Simulation summary

Within GGA-PBEsol, the (010) facet of Sc2S2Te (No. 71) (5.1 Å film) is found to have a theoretical electronic band gap of 1.61 eV.

Within HISS, the (010) facet of V7Ru5 (No. 65) (6.3 Å film) is found to have a theoretical electronic band gap of 0.00 eV.

Ca2Ti2SO5 (Fmm2) was studied in r²SCAN, where its theoretical electronic band gap equals 2.65 eV.

ordered Mg0.75Zn0.25InAsSe (No. 160) was studied in r²SCAN, where its theoretical electronic band gap equals 0.93 eV.

A sheet of CdClI (P21/m) (1 layer) was studied in LDA, where its theoretical electronic band gap equals 2.64 eV.

Within HISS, Ca2Ge3O8 (C2/m) is found to have a theoretical electronic band gap of 6.12 eV.

The (11-20) facet of ordered K0.8Na0.2At (No. 166) (7.5 Å film) was studied in HSE, where its theoretical electronic band gap equals 3.43 eV.

Within HISS+SOC, the (100) surface of CdZn4S3Te2 (Imm2) (8.1 Å film) is found to have a theoretical electronic band gap of 2.69 eV.

V2SeS3H2 (No. 6) was studied in vdW-DF2, where its theoretical electronic band gap equals 0.95 eV.

Within GGA-PBEsol, the (110) facet of ordered Hf0.25Zr0.75N (No. 123) (9.1 Å film) is found to have a theoretical electronic band gap of 0.00 eV.

Li4Si2TeSe4S (Cm) was studied in GGA-PBEsol, where its theoretical electronic band gap equals 1.99 eV.

The (11-20) facet of PtSbSe (No. 156) (3.9 Å film) was studied in GGA-PBEsol, where its theoretical electronic band gap equals 0.00 eV.

FeCo4Pt (P6/mmm) was studied in BEEF-vdW, where its theoretical electronic band gap equals 0.00 eV.

Within TASK, Sn4OF6 (P212121) is found to have a theoretical electronic band gap of 4.86 eV.

Within HLE17, a freestanding sheet of MoSSe (No. 51) (1 layer) is found to have a theoretical electronic band gap of 1.52 eV. Experimentally, MoSSe (Janus 1H monolayer, P3m1) has an optical gap of 1.75 eV (monolayer, 77 K, photoluminescence).

Within GW (G0W0 from PBEsol), ordered Mg0.1Zn0.3Cd0.6S0.2Te0.8 (No. 1) is found to have a theoretical electronic band gap of 1.36 eV.